Simulation summary

crystal; space group; method; average volume per atom [A^3/atom]; expt.
Rb₂MnCl₄; I4/mmm, tetragonal; r²SCAN+U; 29.7; volume 29.40 Å³/atom (diffraction)